* Mn₃CrO₈ (P1): r²SCAN+U volume 10.1 Å³/atom
* CrCl2 (Pnnm): r²SCAN+U density 2.90 g/cm³; vs experiment: density = 2.88 g/cm³ (298 K)
* Cs₆FeMo₂O₁₀ (P1̄): r²SCAN+U density 4.16 g/cm³, energy above competing phases 29 meV/atom
* Cs₂NiO₃ (Cmcm): r²SCAN+U largest atomic moment 1.14 μB, magnetisation 0.00 T, lead of parallel spins over the best other order -13 meV per magnetic atom
* Sm₂Mg₃Zn (R3̄m): r²SCAN volume 24.4 Å³/atom
* Rb₂TlGaTe₄ (I4̄2m): the RPA on the volume (on PBEsol's orbitals) volume by the RPA 35.02 Å³ per atom
* La₂RhSi₃ (Fmmm): the RPA on formation and cohesion (on PBEsol's orbitals) formation energy by the RPA -0.89 eV per atom
* ZrIrGe (Pnma): GGA-PBE volume 17.0 Å³/atom
* Li2InIO6 (R3): GGA-PBE formation energy -1.17 eV/atom
* La₂O₂Br (P4/nmm): r²SCAN+rVV10 formation energy -3.23 eV/atom
* Heusler Pd2TiSn (Fm-3m): GGA-PBE formation energy -0.59 eV/atom
* silver tungsten sulfide (I4̄2m): HSEsol computed least direct gap 2.46 eV, computed band gap with spin-orbit coupling 2.09 eV, density 5.04 g/cm³, energy above competing phases 126 meV/atom
* Cs₂TlVF₆ (Fm3̄m), bands: r2scan: constrained RPA (on r²SCAN's bands without spin) repulsion U in the frontier d bands by constrained RPA 6.3 eV, Hund's coupling J in the frontier d bands by constrained RPA 0.51 eV, ratio U/W of the frontier d bands by constrained RPA 78.86, ratio of the cost of moving an electron between two ions to its orbitals' spread by hopping 59.08
* Cs2SrBr2Cl2 (I4/mmm): r²SCAN+rVV10 density 3.45 g/cm³, energy above competing phases 29 meV/atom, cohesive energy 3.71 eV/atom
* MgAlB₂ (R3m): r²SCAN bulk modulus 124 GPa
* Hg₂GeTe₄ (I4̄2m): HSE computed least direct gap 1.15 eV; vs experiment: Hg2GeTe4 (I-4): band gap = 0.4 eV (polycrystal, Goldsmid-Sharp estimate from the measured Seebeck maximum)
* UMnC₂ (Pnma): r²SCAN+rVV10 computed band gap 0.00 eV
* CsMnBrCl₃ (Cmcm): r²SCAN+U+rVV10 density 3.42 g/cm³, energy above competing phases 122 meV/atom, states at Fermi level 0.12 per eV per atom
* ErMoGa₅ (P4/mmm): r²SCAN density 7.91 g/cm³, energy above competing phases 142 meV/atom, states at Fermi level 0.37 per eV per atom
* TaNi₆Al (P6̄m2): r²SCAN net magnetic moment 0.00 μB/atom
* rock salt lead(II) telluride (Fm3̄m): AFQMC on cohesion (against r²SCAN+rVV10) correction by AFQMC to the cohesive energy -0.03 eV per atom
* KMg₄P₃ (R3̄m): HSE computed least direct gap 2.16 eV
* LiGdTe₂ (R3̄m): r²SCAN formation energy -1.51 eV/atom
* Au₂CrO₄ (I4₁/a): GGA-PBE volume 67.3 Å³/atom
* iron trifluoride (Cmcm): r²SCAN+U density 3.45 g/cm³, energy above competing phases 93 meV/atom; vs experiment: FeF3 (R-3c): density = 3.52 g/cm³ (293 K)
* FeCo₃Ge₂ (Immm): r²SCAN formation energy -0.10 eV/atom
* SiONH (P3₂): HSE computed least direct gap 6.81 eV, density 2.33 g/cm³, energy above competing phases 20 meV/atom
* Rb₂CrHf₂O₆ (C2/m): r²SCAN (remark: the magnetic order is undecided) net magnetic moment 0.36 μB/atom
* EuBeSbH (P4/nmm): GGA-PBE net magnetic moment 1.74 μB/atom
* Bi3SbF12 (Pm): HSE computed band gap 6.06 eV
* TmPt₄In (F4̄3m): GGA-PBE volume 18.4 Å³/atom
* lutetium tantalate (I4₁/a): HSE computed band gap 6.04 eV